Simulation summary

## CsCoS2 (Immm, no. 71)
DFT (r2SCAN) results
frequency of the lowest Γ-point optical mode (negative values denote imaginary frequencies): 23.50 1/cm

## La2CuAsS5 (Ima2, no. 46)
PET-OMat-S (machine-learned potential) results
formation energy per atom: -1.29 eV atom⁻¹

## CsTlO2 (R-3m, no. 166), (0001) in-plane biaxial strain of -0.75%
SevenNet-0 (machine-learned potential) results
strain energy Es: 0.894 meV per atom
direction-averaged in-plane stress σip (positive for tension): -1.008 GPa

## CoC2N2S2 (C2/m, no. 12), under an applied pressure of 1.5 GPa
PBE0 results
remark: doubtful: the run may have ended in a false, metastable or unconverged electronic or spin state
magnetic moment: 0.14 μB per atom

## Hf3TiPd2 (P4mm, no. 99)
MACE-MPA-0 (machine-learned potential) results
frequency of the lowest Γ-point optical mode (negative values denote imaginary frequencies): 60.98 1/cm

## GaAl4N5 (I-4)
rMS-RPBEl results
remark: doubtful
electron effective mass m*: 0.37 m0

## Si5C (P3m1, no. 156), constrained to the Ge5C lattice
vdW-DF2 results
electronic density of states near the Fermi level (within about 0.2 eV): 0.072 states/eV per atom

## Li2CdSnS4 (I-42m, no. 121)
PBEsol+D3(BJ) results
atomic volume: 21.3 Å^3/atom
measured: Li2CdSnS4 (Pmn21): volume = 22.48 Å³/atom (296 K, diffraction)

## AgCu (P4/mmm)
hybrid DFT (HSE06) results
elastic Debye temperature θD: 264.5 K

## Sr2GeSiN4 (I-4)
MACE-MPA-0+D3(BJ) (machine-learned potential) results
formation energy per atom: -1.05 eV atom⁻¹

## YAl3Hf2N4 (Cm, no. 8)
r2SCAN+D3(BJ) results
remark: doubtful: two programs disagree under rVV10
mixing energy relative to Al2HfN2 and Y2HfN2 in the R-3m structure: 72.69 meV per atom

## TaW2Ga (P4/mmm, no. 123), constrained to the TaV2Ga lattice
hybrid DFT (HSE06) results
electronic density of states near the Fermi level (within about 0.2 eV): 0.502 states/eV per atom
mean carrier speed at the Fermi energy: 4.286 10⁵ m/s